{"compound": "Ti3P-type Nb3Si", "space_group": "P42/n", "method": "optB88-vdW//rev-vdW-DF2", "E_form [eV/atom]": -0.38}
{"compound": "orthorhombic Ni₂Si", "experimental value": "formation enthalpy = -33.6 kcal/mol (298 K)", "method": "optB88-vdW//rev-vdW-DF2 in VASP", "E_form [eV/atom]": -0.47}
{"compound": "Ta2N", "space_group": "P-31m", "experimental value": "formation enthalpy = -270.7 kJ/mol (298.15 K, combustion bomb calorimetry)", "method": "PBEsol on rescaled r2SCAN geometries", "E_form [eV/atom]": -1.05}
{"compound": "Br₄Hf", "space_group": "C2/c", "method": "r2SCAN+rVV10//rev-vdW-DF2", "remark": "not checked against measurements; has imaginary modes", "E_form (from solid Hf and Br₂ gas) [eV/atom]": -1.82}
{"compound": "Ir3Si5", "space_group": "P21/c", "method": "rev-vdW-DF2", "E_form [eV/atom]": -0.58}
{"compound": "C₃Nb₄", "space_group": "Pm3̄m", "method": "rev-vdW-DF2", "remark": "not checked against measurements; has imaginary modes", "E_form [eV/atom]": -0.48}
{"compound": "NiP", "space_group": "Pbca", "method": "optB88-vdW//rev-vdW-DF2", "remark": "not checked against measurements", "E_form (from solid Ni and black phosphorus) [eV/atom]": -0.42}
{"compound": "Ti2C", "space_group": "Fd-3m", "method": "optB88-vdW//rev-vdW-DF2", "remark": "not checked against measurements", "E_form [eV/atom]": -0.70}
{"compound": "Mo₈P₅", "space_group": "Pm", "method": "RPBE//rev-vdW-DF2", "remark": "not checked against measurements", "E_form (from solid Mo and black phosphorus) [eV/atom]": -0.49}
{"compound": "IrO2", "space_group": "P42/mnm", "experimental value": "formation enthalpy = -250 kJ/mol", "method": "RPBE//rev-vdW-DF2", "remark": "not checked against measurements", "E_form [eV/atom]": -0.60}
{"compound": "sigma-Ta2Al", "space_group": "P42/mnm", "experimental value": "formation enthalpy = -34.2 kJ/mol (298 K, Knudsen effusion mass spectrometry)", "method": "r2SCAN+rVV10//rev-vdW-DF2", "E_form [eV/atom]": -0.30}
{"compound": "CsCl-type RuSi", "space_group": "Pm3̄m", "experimental value": "RuSi (phase not stated): formation enthalpy = -67 kJ/mol (298 K)", "method": "r2SCAN+rVV10//rev-vdW-DF2", "E_form [eV/atom]": -0.66}
{"compound": "A15 AlNb₃", "experimental value": "formation enthalpy = -77 kJ/mol (powder, 298 K, Knudsen effusion vapour pressure)", "method": "r2SCAN+rVV10//rev-vdW-DF2", "E_form [eV/atom]": -0.22}
{"compound": "P₃Pd₇", "space_group": "R3̄", "method": "rev-vdW-DF2", "remark": "not checked against measurements; counts from a falsely ferromagnetic state of an element", "E_form (from solid Pd and black phosphorus) [eV/atom]": -0.46}
{"compound": "PTi₃", "space_group": "P4₂/n", "method": "r2SCAN+rVV10//rev-vdW-DF2", "remark": "not checked against measurements", "E_form (from solid Ti and black phosphorus) [eV/atom]": -0.96}
{"compound": "RhI3", "space_group": "C2/m", "method": "RPBE//rev-vdW-DF2", "remark": "not checked against measurements", "E_form (from solid Rh and I₂ gas) [eV/atom]": -0.25}